DFT results

When Li7Rh (Fm-3m) is calculated with DFT-LDA, the atomic volume is 15 Å³/atom.
When Al2Ga2Te5Se (P1) is calculated with r2SCAN meta-GGA, the hole effective mass (harmonic mean over directions) is 0.397 m0.
When C4N5Se3 (P-1) is calculated with r²SCAN+D3(BJ), the electronic density of states near the Fermi level (within about 0.4 eV) is 0.186 states/eV per atom.
We ran DFT (PBEsol) on CrW2TiN4 (P3m1) (-1.2% biaxial strain in the (0001) plane) and found that its atomic volume is 9 Å³/atom.
We ran vdW-DF-cx on C16H28CuN2O2 (C2/c) (-2.25% biaxial strain in the (100) plane) and found that its largest local magnetic moment (spin contribution) is 0.497 μB.
We ran DFT (PBEsol) on Pd4MnTiHf6 (I4mm) (+4.5% shear strain between [110] and [001]) (remark: not the ground state) and found that its magnetization M is 0.2 μB per atom.
When Al2GaScO6 (P-3m1) (+3% uniaxial strain along [0001], other dimensions held) is calculated with GW (G0W0 from PBE), the calculated bandgap energy is 5.3 eV.
When Fe5Ta4Ti (P4/mmm) (-2.4% biaxial strain in the (001) plane) is calculated with PET-OMat-S (machine-learned potential), the atomic volume is 14 Å³/atom.
When ZrHf3C2Te2 (P3m1) is calculated with DFT-LDA, the electronic density of states near the Fermi level (within about 0.2 eV) is 0.234 states/eV per atom.
We ran HSE06 hybrid DFT on ZnSiO3 (Amm2) and found that its atomic volume is 13 Å³/atom. As measured, ZnSiO3 (C2/c) has a volume of 11.05 Å³/atom (diffraction).
When Ni7ScZr (Cm) is calculated with SevenNet-l3i5 (machine-learned potential), the incompressibility is 177 GPa.
We ran DFT (PBEsol) on α-WB (I41/amd) and found that its calculated bandgap energy is 0.0 eV. When it is measured, the band gap is 0 eV (a metal, no gap).
When Cs3PSeS2 (Cm) (Cm order with 67% unlike pairs) is calculated with PET-MAD-S 1.6 (machine-learned potential), the atomic volume is 36 Å³/atom.
When BiTiSc2O6 (R3) is calculated with MACE-MPA-0 (machine-learned potential), the formation energy per atom is -2.9 eV atom⁻¹.
When SrNa4CS (P-6m2) is calculated with MACE-MPA-0 (machine-learned potential) (remark: doubtful: it relaxed to a cell whose proportions differ from the given one's by over 8%), the atomic volume is 25 Å³/atom.
We ran HSEsol on Bi-IV (-3% uniaxial strain along [010]) and found that its electronic density of states near the Fermi level (within about 0.2 eV) is 0.492 states/eV per atom and its σ (uniaxial, tension positive) is -1.760 GPa.
When ZnSn2PbTe4 (P4mm) (at 8 GPa) is calculated with r2SCAN meta-GGA, the atomic volume is 27 Å³/atom.
When Ni3B2 (Immm) (-2% uniaxial strain along [001]) is calculated with r2SCAN meta-GGA, the electronic density of states near the Fermi level (within about 0.2 eV) is 0.392 states/eV per atom, the ΔE vs. the undeformed cell is 2.367 meV atom⁻¹ and the σ (uniaxial, tension positive) is -4.257 GPa.
We ran MACE-MPA-0 (machine-learned potential) on Ni3RuV3Si5 (R3m) and found that its atomic volume is 14 Å³/atom.
We ran MACE-MPA-0 (machine-learned potential) on CaCu5-type Co5La (P6/mmm) and found that its atomic volume is 15 Å³/atom. When Co5La (P6/mmm) is measured, the volume is 14.96 Å³/atom (diffraction).
When V5Cu (P4/mmm) is calculated with r2SCAN meta-GGA, the atomic volume is 13 Å³/atom.
We ran r²SCAN+D3(BJ) on Mo3NbSe6Te2 (Cm) and found that its electronic density of states near the Fermi level (within about 0.4 eV) is 0.305 states/eV per atom.
When InSe (C2/m) is calculated with HSE06+D3, the minimum distance from Se to its nearest neighbors is 2.663 Å and the longest Se–neighbour distance in the first coordination sphere is 2.674 Å.
When cubic CdKF3 (Pm-3m) is calculated with HSE06 hybrid DFT, the onset energy of strong light absorption (abs. coeff. 10/μm) is 7.107 eV, the 589 nm reflectivity is 2.851 %, the real part of the complex refractive index at 589 nm is 1.406, the optical constant k at λ = 589 nm is 0.000, the real part of the complex refractive index at 193 nm is 1.559 and the optical constant k at λ = 193 nm is 0.000. Experimentally, CdKF3 (Pnma) has a refractive index of 1.46 (at 589 nm).